First-principles data

Formula	Symmetry	Case	experimental value	Method	Electron affinity (EA) [eV]
InSe	R3m	sheet, 3 layers	InSe (layered, R3m): electron affinity = 4.45 eV (few layers)	PBE0@PBE	4.2